formula, system, functional, volume per atom [Å3/atom], experimental value
B2 LiPd, under biaxial strain of +1% in the (111) plane, HSE06, 13.3, unstrained LiPd (Pm-3m): volume 13.31 Å³/atom (diffraction)